Calculated properties

HSE06 gives MoPdZn$_2$ (P4/mmm) an elastic Debye temperature θ$_D$ of 343.4 K.
PET-OMAD-S (machine-learned potential) predicts that ordered Mg$_{0.5}$Zn$_{0.5}$Se (I-42d) (remark: without LO-TO splitting) has an ω$_{max}$(Γ) of 286 cm^-1.
PBEsol predicts that Cd$_7$S$_4$Te$_3$ (R3m) (remark: without LO-TO splitting) has an ω$_{max}$(Γ) of 285 cm^-1.
HSE06 predicts that Cu$_2$CdGeSe$_2$Te$_2$ (C2) has a computed band gap E$_g$ of 0.74 eV.
MACE-MPA-0 (machine-learned potential) predicts that WV$_4$C$_5$ (P-6m2) has a formation energy from the elements of -0.23 eV per atom.
PBEsol gives hexagonal diamond Si (P63/mmc) (+1.5% biaxial strain in the (0001) plane) a computed band gap E$_g$ of 0.28 eV. In the lab, unstrained Si (4-layer polytype, P63/mmc) shows a band gap of 1.2 eV (optical transmission).
SG4 predicts that AuAl (P4/nmm) has a mean density of states in a window of roughly ±0.4 eV centred on E$_F$ of 0.277 states/eV per atom.
PBEsol predicts that RbKCdO$_2$ (I4mm) has a harmonic mean of the directional hole effective masses of 1.984 m_e, a G$_{Hill}$ of 12.91 GPa, an E$_{VRH}$ of 33.80 GPa, an elastic tensor component C$_{11}$ of 38.91 GPa and an elastic tensor component C$_{12}$ of 15.95 GPa.
r²SCAN gives In$_2$Al$_5$As$_4$P$_3$ (R3m) ((0001) in-plane biaxial strain of -1%) a softest optical mode frequency at q = 0 (negative if unstable) of 35.05 cm^-1, a direction-averaged optical dielectric constant of 8.450 and a n$_∞$ (orientational average) of 2.907.
SCAN gives YScCuNi (F-43m) (with the lattice vectors of YScIrNi) a mean density of states in a window of roughly ±0.2 eV centred on E$_F$ of 0.691 states/eV per atom, a mean Fermi velocity ⟨v$_F$⟩ of 4.962 10⁵ m/s and a max. atomic spin moment m$_s$ of 0.000 μB.
TM gives MgSnAsSb (R3m) a computed band gap E$_g$ of 0.40 eV.
r²SCAN predicts that M'-LuTaO$_4$ has a shortest interatomic distance involving Ta of 1.874 Å.